Crystal	Symmetry	Case	lab value	Functional	Result
Sc3InGaN5	Cm	-2.4% biaxial strain in the (001) plane	-	PBE	calculated electronic band gap 1.0 eV
aluminium phosphide	R-3m, no. 166	-	AlP (zinc blende, F-43m): formation enthalpy = -167 kJ/mol, or -0.865 eV/atom (298 K)	PBE	E_form -0.3 eV/atom
KLaZrTiO6	P2/m	at 6 GPa	-	PBE	longest center-to-vertex distance in the Zr coordination polyhedron 2.097 Å; volumetric strain -3.447 %
InGa3Te2Se2	P3m1	+1% uniaxial strain along [0001]	-	r2SCAN+D3(BJ)-ATM	calculated electronic band gap 0.6 eV
Co2PdNiGe4	Pm, no. 6	under biaxial strain of -0.75% in the (001) plane	-	PBEsol	longest center-to-vertex distance in the Co coordination polyhedron 2.882 Å; relative change in the (001) interplanar spacing 0.841 %
ordered Ni3Ga0.5Al0.5	P4/mmm, no. 123	+3% biaxial strain in (001), no Poisson relaxation	-	PBEsol	density of states N(E) averaged over approximately EF ± 0.2 eV 0.951 states/eV per atom; spin polarisation in the vicinity of the Fermi level -45.48 %; largest on-site spin moment 0.274 Bohr magnetons; elastic strain energy 23.93 meV per atom; average of the two in-plane principal stresses (tension taken as positive) 11.21 GPa
barium carbonate	R3m, no. 160	-	BaCO3 (Pnma): volume = 15.23 Å³/atom (298 K, diffraction)	PBE	volume 16 Å³/atom
BiSbS3	-	isolated sheet, -0.75% in-plane uniaxial strain perpendicular to the shortest lattice vector	-	PBEsol	elastic strain energy 0.359 meV per atom; 2D uniaxial stress σ (positive in tension) -0.537 N/m
La4HfZr2O12	R-3, no. 148	under uniaxial strain of +2% in the [11-20] direction, other dimensions fixed	-	PBEsol	harmonic mean of the directional hole effective masses 1.070 m_e; elastic strain energy 4.661 meV per atom; longitudinal stress in uniaxial tension (+) or compression (−) 5.854 GPa
HfGe5N8	I-4, no. 82	-	-	PBEsol	frequency of the lowest Γ-point optical mode (negative values denote imaginary frequencies) 31.68 cm-1; orientationally averaged electronic relative permittivity εr,∞ 6.197; polarization-averaged long-wavelength refractive index 2.490
rock-salt lithium iodide	-	-	band gap = 5.9 eV	GW (G0W0@LDA)	calculated minimum direct band gap 5.942 eV
W2MoSi6	C222	+0.5% biaxial strain in the (010) plane	-	PBEsol	elastic strain energy 1.046 meV per atom; average of the two in-plane principal stresses (tension taken as positive) 2.594 GPa